DFT results

We ran PET-MAD-S 1.6 (machine-learned potential) on Zr5Bi4 (space group P63/mcm) and found that its formation energy is -0.4 eV per atom.
We ran optB86b-vdW on triclinic Sn₂H₇N₃O₂ (space group P1̄, no. 2) (remark: doubtful) and found that its hole mass (harmonic mean over directions) is 1.596 m_e.
We ran SevenNet-l3i5 (machine-learned potential) on hexagonal PuGa₂ (space group P6/mmm, no. 191) (+2.25% biaxial strain in the (11-20) plane, other dimensions held) and found that its energy relative to the unstrained cell is 15.16 meV/atom and its mean in-plane stress, positive in tension is 5.187 GPa.
We ran rVV10 on tungstenite (WS₂) (space group P6₃/mmc, no. 194) and found that its volume is 19 Å³ per atom. Experimentally, it has a volume of 17.68 Å³/atom (diffraction).
We ran r2SCAN+rVV10+SOC on rhombohedral LiSc₂BiO₆ (space group R3, no. 146) (-2.25% biaxial strain in the (0001) plane) and found that its electron effective mass is 0.76 electron masses.
We ran GGA-PBEsol on tetragonal Ru₂NiAl (space group P4/mmm, no. 123) and found that its volume is 13 Å³ per atom.
We ran GGA-PBEsol on orthorhombic La₂LuSn₂ (space group Immm, no. 71) and found that its bulk modulus is 58 GPa.
When tetragonal La₂RuGa₁₀ (space group I4/mmm, no. 139) is calculated with r²SCAN, the calculated band gap is 0.0 eV.
When Ca2Ir4InGe3 (space group P-4m2) is calculated with HSE, the calculated band gap is 0.0 eV.
When orthorhombic Nb₂V₃Pt (space group Cmmm, no. 65) is calculated with SevenNet-l3i5 (machine-learned potential), the shear modulus (Hill average) is 34.65 GPa, the Young's modulus (Hill average) is 97.92 GPa, the Poisson's ratio (Hill average) is 0.413, the longitudinal speed of sound in a polycrystal is 4.958 km/s, the transverse speed of sound in a polycrystal is 1.908 km/s and the elastic Debye temperature is 258.3 K.
We ran MS2 on LuTaN2 (space group P63/mmc) (remark: doubtful: the cell isn't fully relaxed) and found that its volume is 11 Å³ per atom.
When rhombohedral CuTiNS (space group R3̄m, no. 166) (at 16 GPa) is calculated with GGA-PBEsol, the volume is 11 Å³ per atom.
When tetragonal Ba₂Pb₄HfO₈ (space group I4/mmm, no. 139) (at 3 GPa) is calculated with HSE, the calculated band gap is 1.8 eV.
We ran LDA on orthorhombic SnGeCSi₅ (space group P222, no. 16) and found that its density of states within about 0.2 eV of the Fermi level is 0.129 states/eV per atom.
When rhombohedral ordered W₀.₅Mo₀.₅O₃ (space group R3m, no. 160) is calculated with GGA-PBEsol, the volume is 14 Å³ per atom.
When tetragonal Mn₂Ni₂PdCu (space group I4/mmm, no. 139) (I4/mmm order with 67% unlike pairs) is calculated with PBEsol+DMFT, the largest lasting moment of a d shell in the paramagnet is 3.760 μB and the largest instantaneous moment of a d shell is 3.874 μB.